Computed values

compound & space group & system & observed & functional & volume [Å³ per atom] \\
\hline
Pd7Li & Fm-3m & - & - & TM & 14.4 \\
rhombohedral LaAgIn2 & R3m, rhombohedral & - & - & PET-OMAD-S (machine-learned potential) & 24.3 \\
Ag2HOCl & P4mm & - & - & HSE06+D3(BJ) & 14.7 \\
tetragonal Pd4Se & P-42_1c, tetragonal & uniaxial strain ∥ [001]: +3.6% & - & PET-OMAD-S (machine-learned potential) & 15.5 \\
Pd4AuSn & C2/m & +0.75% uniaxial strain along [001] & - & HSE06 hybrid DFT & 16.1 \\
Mg2Ag2PdSn & Cm & - & - & PET-MAD-S 1.6 (machine-learned potential) & 17.8 \\
tetragonal TaTi3 & I4/mmm, tetragonal & - & - & DFT-LDA & 16.3 \\
hexagonal YSH & P-6m2, hexagonal & - & - & DFT (PBEsol) & 14.5 \\
monoclinic ordered Al0.25In0.75P0.75Sb0.25 & Pm, monoclinic & uniaxial strain ∥ [100]: +1.2% & - & r2SCAN meta-GGA & 26.5 \\
trigonal BaMg2N2 & P-3m1, trigonal & - & - & DFT (PBEsol) & 15.5 \\
Ba4O3F2 & C2/m & - & - & PET-OMAD-S (machine-learned potential) & 23.1 \\
CrB-type NiB & - & - & volume = 8.02 Å³/atom (diffraction) & TM & 7.8 \\
AuBiOTe & Cmme & at 1.5 GPa & - & r2SCAN meta-GGA & 21.4 \\
orthorhombic Ag3Al5 & Cmm2, orthorhombic & - & - & SOGGA & 16.1 \\
tetragonal ordered Mo2Si0.25Ge0.75 & P422, tetragonal & - & - & MACE-MPA-0 (machine-learned potential) & 14.8 \\
Ba2Ga3Si & P6/mmm & -3% biaxial strain in the (11-20) plane & - & HISS & 26.4 \\
tetragonal BeMgCd2Se4 & P-42m, tetragonal & - & - & r2SCAN meta-GGA & 24.9 \\
orthorhombic Sc2NiAs & Amm2, orthorhombic & -1% (001) biaxial strain & - & PET-OMat-S (machine-learned potential) & 17.6 \\
trigonal Zn6S5Se & P3m1, trigonal & - & - & Stillinger-Weber (force field) & 20.3 \\
tetragonal NaZn2GaO4 & I-42m, tetragonal & - & - & r2SCAN meta-GGA & 12.2 \\
tetragonal ordered Mg0.5Zn0.5Te & P-4m2, tetragonal & uniaxial strain ∥ [001]: -2.4% & - & DFT (PBEsol) & 30.5 \\
B2 CoAl & - & +3% (111) biaxial strain & - & MACE-MPA-0 (machine-learned potential) & 12.1 \\
orthorhombic Ba4Pt2ZnCuSb4 & Imm2, orthorhombic & uniaxial strain ∥ [001]: -3% & - & r²SCAN+D3(BJ)-ATM & 29.3 \\
orthorhombic AlB2N3 & Imm2, orthorhombic & pressure: 5 GPa & - & PET-OMAD-S (machine-learned potential) & 7.1 \\